Crystal & Space group & System & observed & Functional & Result \\
\hline
MgZnO2 & P-3m1 & +2.4% uniaxial strain along [11-20], other dimensions held & - & rigid-ion Morse (force field) & lowest zone-center optical phonon frequency (negative if imaginary) 83.64 cm⁻¹ \\
RuNiCuAl$_{2}$ & I4mm & - & - & MACE-MPA-0 (machine-learned potential) & lowest zone-center optical phonon frequency (negative if imaginary) 135.3 cm⁻¹ \\
CoNi$_{3}$Ge$_{2}$Si$_{2}$ & Pm & - & - & PET-OMat-S (machine-learned potential) & lowest zone-center optical phonon frequency (negative if imaginary) 124.6 cm⁻¹ \\
hexagonal-diamond Ge & P63/mmc & +0.75% biaxial strain in the (0001) plane & - & r²SCAN & lowest zone-center optical phonon frequency (negative if imaginary) 56.56 cm⁻¹ \\
Y$_{2}$InN$_{3}$ & P$\bar{3}$m1 & - & - & PBE+D3(BJ)-ATM & lowest zone-center optical phonon frequency (negative if imaginary) 94.87 cm⁻¹; average ε$_{∞}$ 9.015 \\
CdI2-type rhodium ditelluride & - & -2.4% biaxial strain in the (0001) plane & - & PBEsol & lowest zone-center optical phonon frequency (negative if imaginary) 123.5 cm⁻¹ \\
In$_{2}$PAs & P3m1 & - & - & PBE & lowest zone-center optical phonon frequency (negative if imaginary) 43.65 cm⁻¹ \\
δ-tungsten mononitride & - & - & - & PET-OMAD-S (machine-learned potential) & lowest zone-center optical phonon frequency (negative if imaginary) 464.7 cm⁻¹ \\
Ga$_{3}$P$_{2}$As & P3m1 & - & - & PBE & lowest zone-center optical phonon frequency (negative if imaginary) 62.15 cm⁻¹ \\
α-beryllium chloride & - & +2% biaxial strain in the (100) plane & - & r2SCAN+D3(BJ) & lowest zone-center optical phonon frequency (negative if imaginary) 76.91 cm⁻¹ \\
Ruddlesden-Popper barium orthostannate & I4/mmm & -1.2% biaxial strain in the (001) plane & - & CHGNet 0.3.0+D3(BJ) (machine-learned potential) & lowest zone-center optical phonon frequency (negative if imaginary) 68.03 cm⁻¹ \\
CuAu-ordered Ga$_{2}$SbAs & - & - & - & PET-OMat-S (machine-learned potential) & lowest zone-center optical phonon frequency (negative if imaginary) 65.78 cm⁻¹ \\
L10 NiFe & - & - & - & CHGNet 0.3.0 (machine-learned potential) & lowest zone-center optical phonon frequency (negative if imaginary) 129.2 cm⁻¹ \\
orthorhombic tridymite (silicon dioxide) & C222$_{1}$ & - & - & non-SCC DFTB (tight binding) & lowest zone-center optical phonon frequency (negative if imaginary) 57.30 cm⁻¹ \\
Zn2AsBr & R-3m & - & - & MACE-MPA-0 (machine-learned potential) & lowest zone-center optical phonon frequency (negative if imaginary) -64.75 cm⁻¹ \\
sodium titanium disulfide & R$\bar{3}$m & - & - & PET-OMat-S (machine-learned potential) & lowest zone-center optical phonon frequency (negative if imaginary) 145.8 cm⁻¹ \\
NiAs-type nickel(II) telluride & - & +1% biaxial strain in the (0001) plane, other dimensions held & - & PBEsol & lowest zone-center optical phonon frequency (negative if imaginary) 88.98 cm⁻¹ \\
CdHgZnTe$_{3}$ & P3m1 & - & - & PET-MAD-S 1.6 (machine-learned potential) & lowest zone-center optical phonon frequency (negative if imaginary) 25.40 cm⁻¹ \\
GaAl2N3 & P3m1 & +2% uniaxial strain along [0001] & GaAl2N3 (alloy, P63mc): refractive index 2.211 (film, along c, prism coupling at 632.8 nm) & PBEsol & lowest zone-center optical phonon frequency (negative if imaginary) 144.0 cm⁻¹; average ε$_{∞}$ 5.032; static refractive index n(0) averaged over directions 2.243; n$_{e}$ − n$_{o}$ 0.021 \\
β-beryllia & - & -2% biaxial strain in the (001) plane & unstrained BeO (P63mc): electronic permittivity 2.95 (square of refractive index) & PBE & lowest zone-center optical phonon frequency (negative if imaginary) 177.8 cm⁻¹; average ε$_{∞}$ 3.021 \\
Ca$_{3}$Y$_{3}$Sn$_{2}$ & Pmmm & - & - & PET-OMat-S (machine-learned potential) & lowest zone-center optical phonon frequency (negative if imaginary) 65.13 cm⁻¹ \\
Na$_{3}$Cd & Fm$\bar{3}$m & - & - & PBEsol & lowest zone-center optical phonon frequency (negative if imaginary) 74.53 cm⁻¹ \\
Sn$_{2}$GeSi$_{3}$N$_{8}$ & C2 & - & - & PET-OMat-S (machine-learned potential) & lowest zone-center optical phonon frequency (negative if imaginary) 120.7 cm⁻¹ \\
Ag$_{3}$Ga & Pm$\bar{3}$m & - & - & r²SCAN & lowest zone-center optical phonon frequency (negative if imaginary) 84.70 cm⁻¹ \\
Nb$_{2}$CSn MAX phase & - & - & - & r²SCAN & lowest zone-center optical phonon frequency (negative if imaginary) 75.96 cm⁻¹ \\
α-LiH$_{2}$N & - & -4.5% biaxial strain in the (110) plane & - & PBEsol & lowest zone-center optical phonon frequency (negative if imaginary) 76.45 cm⁻¹; average ε$_{∞}$ 2.894; static refractive index n(0) averaged over directions 1.701 \\
InB$_{5}$P$_{6}$ & P$\bar{6}$2m & - & - & GFN1-xTB (tight binding) & lowest zone-center optical phonon frequency (negative if imaginary) -385.0 cm⁻¹ \\
alpha-cobalt & P6$_{3}$/mmc & +2.4% biaxial strain in the (0001) plane, other dimensions held & - & MEAM (force field) & lowest zone-center optical phonon frequency (negative if imaginary) 155.3 cm⁻¹ \\
HZO & P$\bar{4}$m2 & at 12 GPa & - & PBEsol & lowest zone-center optical phonon frequency (negative if imaginary) 135.1 cm⁻¹ \\
Sn3Si5 & Amm2 & - & - & PET-OMAD-S (machine-learned potential) & lowest zone-center optical phonon frequency (negative if imaginary) 34.04 cm⁻¹ \\
NaK3H4 & Pmmm & - & - & LDA & lowest zone-center optical phonon frequency (negative if imaginary) -101.1 cm⁻¹ \\
AlB2-type hafnium diboride & P6/mmm & -3% uniaxial strain along [0001] & - & PET-OMat-S (machine-learned potential) & lowest zone-center optical phonon frequency (negative if imaginary) 458.1 cm⁻¹ \\